DFT results

triclinic ordered ZnS0.125Se0.875 (space group P1), neutral Se self-interstitial, 32-atom supercell / MGGAC / calculated largest energy gap near the Fermi level 2.347 eV / calculated HOMO-LUMO gap 2.347 eV
rhombohedral yttrium indium oxide (Y3InO6) (space group R-3), Hg incorporated on the In sublattice (site 2 of 2), on 1 of 4 sublattice sites / DFT-HSE06 / calculated largest energy gap near the Fermi level 3.535 eV / calculated HOMO-LUMO gap 0.587 eV / cell spin magnetic moment 1 Bohr magnetons / maximum local spin moment 0.160 Bohr magnetons [lab value: Y1.5In0.5O3 (alloy, Ia-3): band gap 4.7 eV (film, UV-vis transmission)]